DFT-HSE06 run on Ba₂V₃O₉ [#4], (001) biaxial strain, ε = +1% finished: magnetic moment = 0.07 μB per atom
DFT-PBEsol run on FeTaO₄ [#119], (001) biaxial strain, ε = -2.4% finished: magnetic moment = 0.00 μB per atom
DFT (LDA) run on Ba₂CuAuO₄ [#123], (100) biaxial strain, ε = -1% finished: magnetic moment = 0.00 μB per atom
PBEsol+SOC run on Ti₃Ge [#223], fixed Ti₃Sn cell finished: magnetic moment = 0.00 μB per atom
DFT-HSE06 run on Y₂LuCrO [#123], at 15 gigapascals finished: magnetic moment = 0.74 μB per atom
PBEsol+SOC run on Cu2NiSiO4 [P2/m] finished: magnetic moment = 0.25 μB per atom
LDA+SOC run on hexagonal Mn₃Ge [#194], +2.4% biaxial strain parallel to (0001), zero out-of-plane strain finished: magnetic moment = 2.20 μB per atom; vs experiment: unstrained Mn3Ge (D0_22, I4/mmm): saturation moment per atom = 0.23 μB (298 K, composition Mn3.4Ge)
DFT-PBEsol run on CsAuMnTe₂ [#67] (remark: not the ground state) finished: magnetic moment = 1.00 μB per atom
TASK run on MnPtCl6 [R-3] finished: magnetic moment = 0.00 μB per atom
DFT-HSE06 run on CdCo3Ge2 [P6/mmm] finished: magnetic moment = 0.76 μB per atom
WC run on NiPtAl₂ [#123], fixed RuPtAl₂ cell finished: magnetic moment = 0.00 μB per atom
DFT-PBEsol run on SrMoF6 [C2/m] finished: magnetic moment = 0.25 μB per atom
r²SCAN+rVV10 run on D03 Fe₃Ge, (110) biaxial strain, ε = +2% finished: magnetic moment = 1.84 μB per atom; vs experiment: unstrained Fe3Ge (Fm-3m): saturation moment per atom = 1.323 μB (saturation magnetisation)
HISS run on CoZn [#221] (remark: doubtful) finished: magnetic moment = 0.92 μB per atom
PBEsol+SOC run on Fr₂Mn₂BrCl₅ [#38], +2.4% uniaxial deformation along [100] (remark: not the ground state) finished: magnetic moment = 1.00 μB per atom
TM run on CoO [#160] finished: magnetic moment = 0.00 μB per atom
BLYP run on Ni₅Sn [#65] finished: magnetic moment = 0.10 μB per atom
DFT-HSE06 run on W₂NbVTe₈ [#44] finished: magnetic moment = 0.17 μB per atom
rev-vdW-DF2 run on MoCuNi₂ [#139], fixed MoPtNi₂ cell finished: magnetic moment = 0.00 μB per atom
LDA+U run on Pb₂MnTeO₆ [#225] (remark: not the ground state) finished: magnetic moment = 0.50 μB per atom
DFT-HSE06 run on CaPtMnSi2 [I-4m2] finished: magnetic moment = 0.76 μB per atom
rMS-RPBEl run on Au2NiIn [I4/mmm], on the lattice of Au2AgIn finished: magnetic moment = 0.00 μB per atom
BEEF-vdW run on Rb2MoI4Br2 [I4/mmm] finished: magnetic moment = 0.22 μB per atom
LAK run on VPd₃ [#221], +0.75% uniaxial deformation along [111] (remark: not the ground state; doubtful) finished: magnetic moment = 0.37 μB per atom
SOGGA run on antiperovskite Co₃InN finished: magnetic moment = 0.51 μB per atom
DFT (LDA) run on VMo₂S₅Se [#156], fixed WMo₂S₅Se cell finished: magnetic moment = 0.00 μB per atom
r²SCAN+rVV10 run on NiGa₂S₄ [#82] finished: magnetic moment = 0.29 μB per atom
AM05 run on Ba₃CaFe₂O₉ [#164] (remark: not the ground state) finished: magnetic moment = 0.40 μB per atom
WC run on Mn₂Co₃Al [#65], (100) biaxial strain, ε = +2.25% finished: magnetic moment = 1.34 μB per atom
rMS-RPBEl run on BaMoAsO6 [P312] finished: magnetic moment = 0.11 μB per atom
WC run on Co4Ni3Pt3Cu2 [I4/mmm] finished: magnetic moment = 0.83 μB per atom
WC run on LiFeF₄ [#65], +1.6% uniaxial deformation along [100] finished: magnetic moment = 0.00 μB per atom